Calculated properties

[PBE+D3] tetradymite-type Bi2Te2Se (R-3m), two-dimensional (2D) nanosheet, 3 layers: computed minimum direct band gap = 0.511 eV [observed: bulk Bi2Te2Se (kawazulite, rhombohedral tetradymite-type, R-3m): band gap = 0.3 eV (single crystal, 295 K, infrared reflectance with Kramers-Kronig analysis)]